| Compound | Space group | Case | Method | Remark | Result | experiment |
|---|---|---|---|---|---|---|
| MgCd4STe4(010) slab | Cm, monoclinic | 9.1-Å-thick slab | r²SCAN | - | E_vac − E_VBM 5.79 eV | - |
| Ta2TiC3(10-10) slab | P-3m1, trigonal | 10.8-Å-thick slab | PBEsol | - | WF 4.36 eV | - |
| WMnAs | P4/nmm, tetragonal | - | PBE | - | elastic modulus C33 414.2 GPa; elastic modulus C44 50.91 GPa; Voigt-Reuss-Hill Poisson ratio ν_VRH 0.415 | - |
| WMoTe4 | Cm, monoclinic | - | rVV10 | - | calculated band-gap energy 0.78 eV | - |
| NaGe2N3 | Cmc21, orthorhombic | - | PBE | - | a 9.961 Å; b 5.850 Å; c-axis length 5.190 Å | a = 9.866, b = 5.783, c = 5.122 Å (powder, time-of-flight neutron diffraction, on the paper's own axes) |
| GaBNP | R3m, rhombohedral | - | HSE06@PBE | - | calculated band-gap energy 1.53 eV | - |
| Hf3Ge2 | P4/mbm | Y substituting for Hf (4-fold site), 1 in 18 | MACE-MPA-0 (machine-learned potential) | - | ΔE_sub 0.54 eV | - |
| InGaAs2 | Cm | (010) surface, 4.1 Å film | PBEsol | - | average distance from each atom to its closest neighbor 2.465 Å; extent of the slab's atomic coordinates along the surface normal 2.841 Å; minimum interatomic distance 2.412 Å | - |
| InGaAl2N4 | P3m1, trigonal | Y-for-In substitution (Y_In), sublattice concentration 1/4 | PBE | - | a 3.256 Å; c-axis length 10.72 Å; average nearest-neighbor distance at the 4-coordinate dopant site 2.181 Å; per-atom volume change ΔV/V_0 0.834 % | - |
| IrGe(010) slab | Pnma, orthorhombic | 3.6-Å-thick slab | r²SCAN | - | surface energy 1.24 J/m² | - |
| ScAlO3 | R-3, rhombohedral | neutral Sc vacancy (V_Sc), 40 atoms per supercell, pure elements as reference | MACE-MPA-0 (machine-learned potential) | - | defect formation energy 11.47 eV | - |
| Ga2AlAsSb2(010) slab | Imm2, orthorhombic | 8.6-Å-thick slab | HSE06@PBE | - | E_vac − E_VBM 4.97 eV | - |
| TaNbO5(010) slab | Cm, monoclinic | 7.7-Å-thick slab | AM05 | doubtful: it includes the strain energy of another functional's geometry | surface energy 0.66 J/m² | - |
| cubic perovskite CsPbBr3 | - | - | PET-OMAD-S+D3(BJ) (machine-learned potential) | - | volume per atom 38.9 Å^3/atom | volume 40.45 Å³/atom (diffraction) |
| W6Re | P-1, triclinic | Mn-for-Re substitution (Mn_Re), sublattice concentration 1/4 | PBEsol | - | a 2.722 Å; b 4.438 Å; c-axis length 9.275 Å; average nearest-neighbor distance at the 8-coordinate dopant site 2.705 Å; per-atom volume change ΔV/V_0 -0.496 % | - |
| HgMg3S2Se2(11-20) slab | P3m1, trigonal | 10.4-Å-thick slab | r²SCAN | - | surface energy 0.46 J/m² | - |
| Y2InGa9N12 | P1, triclinic | - | PBE | doubtful | orientationally averaged effective hole mass (harmonic average) 4.066 m0 | - |
| ScGa3O6 | R3, rhombohedral | - | PBEsol | - | volume per atom 10.3 Å^3/atom | - |
| Cs2O(11-20) slab | R-3m, rhombohedral | 10.7-Å-thick slab | PBE | - | surface energy 0.15 J/m² | - |
| BaPI(010) slab | Cc, monoclinic | 12.7-Å-thick slab | revPBE+D3(BJ) | doubtful: the cells may differ in a second way, such as a distortion that only some of them made, so their differences needn't come from the stated change | electron affinity χ 3.79 eV | - |
| Sc2InY3Al6N12 | P31m | - | AM05 | - | calculated band-gap energy 2.01 eV | - |
| MgZn3O4 | P-43m, cubic | - | rigid-ion Morse (force field) | - | volume per atom 11.8 Å^3/atom | - |
| TaW(010) slab | P2/m, monoclinic | 20.4-Å-thick slab | PBEsol | - | surface energy 3.09 J/m² | - |
| WRuO4 | Cmmm | (100) surface, 6.8 Å film | PBE | - | average distance from each atom to its closest neighbor 1.899 Å; extent of the slab's atomic coordinates along the surface normal 6.727 Å; minimum interatomic distance 1.784 Å | - |